When Sc5Pt3 intermetallic (P63/mcm) is calculated with DFT (r2SCAN), the ΔHf is -1.09 eV/atom.
When lanthanum nickel oxide (LaNiO3) (Pnma) is calculated with DFT (r2SCAN), the ΔHf is -2.49 eV/atom.
When La1 O6 Sb1 Ti1 (P2/c) is calculated with DFT (r2SCAN), the modulus of rigidity is 53 GPa and the modulus of elasticity in tension is 141 GPa.
We ran DFT (PBEsol) on WC-type niobium(III) nitride (P-6m2) and found that its K0 is 338 GPa. When NbN (hexagonal epsilon-NbN, P63/mmc) is measured, the bulk modulus is 373.3 GPa (ceramic, 300 K, ultrasonic interferometry).
We ran DD-RSH-CAM with spin-orbit coupling on zinc tin phosphide (Zn2Sn5P8) (P-42m) and found that its computed energy band gap is 1.34 eV.
When Ba6 Pd24 Rh1 Y6 Zn8 (R3m) is calculated with DFT (r2SCAN), the modulus of rigidity is 31 GPa and the modulus of elasticity in tension is 84 GPa.
When scandium niobium silicide (Sc2Nb3Si4) (P41212) is calculated with DFT (r2SCAN), the ρ is 5.28 g/cm3, the decomposition energy ΔEd (compound minus competing phases) is -86 meV/atom, the E_coh is 5.99 eV/atom and the total DOS at the Fermi energy is 0.34 per eV per atom.
When Bi2MgO6 (magnesium bismuthate) (P-31m) is calculated with r2SCAN+rVV10, the computed energy band gap is 1.13 eV. When Bi2MgO6 (P42/mnm) is measured, the optical gap is 1.8 eV (at an unstated temperature, on a degenerate n-type polycrystal).